DFT results

## C2HgN2O2 (Cmce), at 1.5 GPa
HSE06+D3 results
computed energy gap: 5.0 eV
expt.: C2HgN2O2 (Cmce) at ambient pressure: optical gap 4.4 eV (optical measurement)

## ordered Cs2RbSb0.5P0.5 (P-6m2)
HSE06 hybrid DFT results
effective mass of electrons: 0.19 m₀

## GaV2C MAX phase, +2% equibiaxial strain in (0001), other strain components zero
r2SCAN+D3(BJ)-ATM+SOC results
electronic density of states near the Fermi level (within about 0.2 eV): 0.569 states/eV per atom
strain energy: 12.10 meV/atom
avg. in-plane stress (+ = tension): 8.045 GPa

## LiCaLuF6 (P3), +1.6% uniaxial strain along [1-100]
r2SCAN meta-GGA results
lattice parameter c: 3.542 Å
D_calc: 5.521 g/cc
nearest-neighbor distance averaged over all atoms: 2.172 Å
shortest center-to-vertex distance in the Li coordination polyhedron: 2.085 Å
longest Li–X distance (X = first-shell neighbor): 2.296 Å

## Cu2ScCaGe2 (P-3m1)
HSE06 hybrid DFT results
computed energy gap: 0.0 eV

## cesium vanadium trichloride (P63/mmc)
DFT-LDA results
remark: doubtful: it includes the strain energy of another functional's geometry
ΔEf: -1.7 eV per atom

## PtHfGe (P63mc)
PET-MAD-S 1.6 (machine-learned potential) results
remark: without LO-TO splitting
highest Γ-point phonon frequency: 215 cm^-1

## C6H4S4 (P-1), at 1 GPa
DFT-LDA results
directionally averaged hole effective mass (harmonic mean): 2.161 m₀

## Ba2OTe (P4/nmm), -3% biaxial strain in the (001) plane
DFT (PBEsol) results
computed energy gap: 1.6 eV
expt.: unstrained Ba2OTe (P4/nmm): optical gap 3.0 eV (approximate value)

## p-chloranil (C6Cl4O2)
rVV10 results
remark: doubtful
effective mass of electrons: 3.50 m₀

## Ti2MnS4 (C2/m), at 2 GPa
optB88-vdW results
net magnetization: 0.4 μB per atom

## PdK2H6 (Fm-3m)
r2SCAN meta-GGA results
ΔEf: -0.3 eV per atom

## NbBiSn2O6 (R3), +1.5% [11-20] uniaxial strain
rev-vdW-DF2 results
remark: doubtful
effective mass of electrons: 1.19 m₀

## RuCs2Cl5Br (I4mm)
MS-PBEl results
computed energy gap: 0.0 eV

## BaBiO3 (Pm-3m), at 16 GPa
r2SCAN meta-GGA results
electronic density of states near the Fermi level (within about 0.2 eV): 0.135 states/eV per atom

## AlGa4InN6 (P3)
DFT (PBEsol) results
remark: without LO-TO splitting
highest Γ-point phonon frequency: 717 cm^-1